Calculated properties

SnGe$_2$(110) in Imma, film thickness: 8.0 Å, termination: H by r2SCAN → theoretical band gap E$_g$ 1.6 eV
Mn$_3$Cr$_2$V$_4$ in P$\bar{3}$m1 by r2SCAN → theoretical band gap E$_g$ 0.0 eV
BiSr$_4$Te$_2$Br(100) in I4/mmm, d$_{slab}$ = 9.9 Å by HSE06 → theoretical band gap E$_g$ 1.7 eV
AlCu$_3$Ti$_2$(10$\bar{1}$0) in P6$_3$/mmc, d$_{slab}$ = 8.5 Å by PBEsol → theoretical band gap E$_g$ 0.0 eV
Mo$_6$W$_5$V(001) in Immm, d$_{slab}$ = 13.3 Å by HSE06 → theoretical band gap E$_g$ 0.0 eV
A15 elemental iron(001), d$_{slab}$ = 7.2 Å by HSE06 → theoretical band gap E$_g$ 0.0 eV; vs measured: bulk Fe (Im-3m): band gap 0 eV (a metal, no gap)
Ag$_8$Sc(110) in I4/mmm, d$_{slab}$ = 12.2 Å by HISS → theoretical band gap E$_g$ 0.0 eV
TaKN$_2$ in I$\bar{4}$2d by sX-LDA → theoretical band gap E$_g$ 3.1 eV; vs measured: TaKN2 (Pbca): band gap 2.5 eV (powder, diffuse reflectance)
SnZn$_2$GeS$_6$ in R3 by GLLB-SC → theoretical band gap E$_g$ 2.1 eV
SrAu3 in R-3m, (11-20) surface, 9.3 Å film by r2SCAN → theoretical band gap E$_g$ 0.0 eV
HgGeSe in P21/m, (010) surface, 7.9 Å film by HISS+SOC → theoretical band gap E$_g$ 0.9 eV
BiIrS(100) in Pca2$_1$, d$_{slab}$ = 9.2 Å by MVS → theoretical band gap E$_g$ 0.3 eV